{"compound": "L12 LaPd3", "space_group": "Pm-3m", "method": "DFT (PBEsol)", "density [g cm⁻³]": 10.64, "average nearest-neighbor distance [Å]": 2.935, "a-axis length [Å]": 4.151, "average of the 12 shortest interatomic distances from the La site [Å]": 2.935, "observed": "a = 4.225 Å (diffraction)"}
{"compound": "orthorhombic copper dialuminide (CuAl2)", "space_group": "Cmcm, no. 63", "method": "DFT (PBEsol)", "density [g cm⁻³]": 4.554, "average nearest-neighbor distance [Å]": 2.668, "a-axis length [Å]": 3.781, "unit-cell edge length b [Å]": 11.62, "cell parameter along the c axis [Å]": 3.900, "average of the 12 shortest interatomic distances from the Cu site [Å]": 2.718, "observed": "CuAl2 (θ, I4/mcm): density = 4.27 g/cm³"}